DFT results

## NaLiCdO₂ [#156], -3% biaxial strain in the (11-20) plane
DFT-PBEsol results
frequency of the lowest Γ-point optical mode (negative values denote imaginary frequencies): 121.0 1/cm

## KHBr₂ [#166], -2.4% uniaxial strain along [1-100]
DFT-HSE06 results
cell volume per atom: 37.1 Å3/atom

## plutonium trichloride [#176]
DFT-r2SCAN results
cell volume per atom: 25.3 Å3/atom
experiment: volume 24.99 Å³/atom (diffraction)

## C40 chromium disilicide
DFT-PBEsol results
C33: 439.1 GPa
C44: 160.2 GPa
ν_VRH: 0.187
polycrystalline P-wave velocity: 9.167 km s⁻¹
isotropic aggregate VS: 5.689 km s⁻¹
elastic Debye temperature θD: 825.1 K
experiment: C33 385.2 GPa (single crystal), C44 149.1 GPa (single crystal), Poisson's ratio 0.16 (single crystal), Debye temperature 793 K (single crystal, from elastic constants, from the single-crystal elastic constants of Nakamura)

## YLuTa₂O₈ [#5]
HSEsol results
computed smallest direct gap: 5.771 eV

## Sc4PAsBiSb [P2/m]
vdW-DF-cx results
cell volume per atom: 22.3 Å3/atom

## arsenopyrite-type FeAsTe
LDA+U results
cell volume per atom: 17.2 Å3/atom

## In₂Ga₂TeSe₂S [#8]
HSE06+D3(BJ) results
formation energy: -0.57 eV atom⁻¹